Within PBE+D3, zinc-blende SnSi is found to have a calculated largest E_g near the Fermi energy of 0.614 eV and a calculated energy of the lowest unoccupied state relative to the highest occupied state of 0.614 eV.
Substitutional Ni in Fe [I4/mmm] (under +3% of biaxial strain in the (001) plane, 12.5% Ni) was studied in AM05, where its average DOS within approximately ±0.4 eV of the Fermi level equals 0.906 states/eV per atom, its spin polarization around the Fermi energy equals -32.67 %, its net spin magnetisation per cell equals 18.88 μ_B and its maximum spin magnetic moment on a single atom equals 2.656 μ_B.
Within r2SCAN, the (010) face of TiWSi₄ (titanium tungsten silicide) [Amm2] (10.0 Å film) (remark: doubtful: it includes the strain energy of another functional's geometry) is found to have a surface energy γ of 1.79 J/m2.
An isolated sheet of CaH₂O₂ [P3̄m1] (4 layers) was studied in r²SCAN+D3(BJ), where its calculated bandgap energy equals 4.48 eV.
Within PBEsol, the (100) face of SrRu₂As₂ (strontium ruthenium arsenide) [I4/mmm] (8.3 Å film) is found to have a surface energy γ of 1.59 J/m2.
A neutral vacancy on the Al sublattice in InAlN₂ (indium aluminum nitride) [P3m1] (under +1.6% of biaxial strain in the (0001) plane (on the ordered crystal's own axes), 36-atom cell) was studied in PBEsol, where its calculated largest E_g near the Fermi energy equals 0.685 eV and its calculated energy of the lowest unoccupied state relative to the highest occupied state equals 0.000 eV. Experiment gives Al0.5In0.5N (alloy, wurtzite, P63mc) an optical gap of 2.56 eV (film, sputtered on sapphire, degenerate n-type 10^20-10^21 cm-3, Burstein-Moss shifted).
Within PBE, HfZrN2 [P-1] is found to have an a-axis lattice constant of 3.236 Å, a b of 5.588 Å and a unit-cell edge length c of 5.608 Å.
Within PBEsol, a neutral vacancy on the Hg sublattice in HgZnS₂ (mercury zinc sulfide) [P3m1] (36-atom cell) is found to have a mean outward NN displacement Δr around the defect of -0.248 Å and a maximum change in position of a host atom of 0.331 Å.
The (100) surface of K5Sr2As3 [I4/mmm] (10.8 Å film) was studied in PBEsol, where its E_vac − E_VBM equals 2.52 eV.
HfTa₂Mo₂C₅ (hafnium tantalum molybdenum carbide) [C2/m] was studied in PBE (remark: without LO-TO splitting), where its highest Γ-point phonon frequency equals 688 cm⁻¹.
Within LDA, a neutral Al vacancy in In2AlNP2 [P3m1] (24-atom cell) (remark: doubtful) is found to have a net spin magnetisation per cell of 0.001 μ_B and a maximum spin magnetic moment on a single atom of 0.000 μ_B.
Within PBE, the (10-10) surface of wurtzite ZnO [P63mc] (11.4 Å film) is found to have a calculated E_g (direct) of 0.900 eV. Experimentally, bulk ZnO (P63mc) has a band gap of 3.4 eV.
Within PBEsol, C at the N position (site 4 of 4) in HfZr₅N₆ (hafnium zirconium nitride) [Pmmm] (1 in 12) is found to have an a-axis lattice constant of 3.220 Å, a b of 4.555 Å, a unit-cell edge length c of 9.655 Å, a ⟨d⟩ from the doped site to its 6 NNs of 2.267 Å and a per-atom volume change ΔV/V_0 of 0.688 %.
the MgAgAs-type LuAuSn(110) surface (4.6 Å film) was studied in PBE, where its E_vac − E_VBM equals 3.58 eV.
Within PBEsol, Ru at the Fe position in Bi₂FeAlO₆ (bismuth iron aluminum oxide) [R3] (1 in 4) (remark: not the ground state) is found to have an a-axis lattice constant of 5.486 Å, a unit-cell edge length c of 13.48 Å, a ⟨d⟩ from the doped site to its 6 NNs of 2.018 Å and a per-atom volume change ΔV/V_0 of -0.147 %.
Ti₂CO [R3̄m] was studied in LDA, where its ΔH_f equals -2.04 eV atom⁻¹.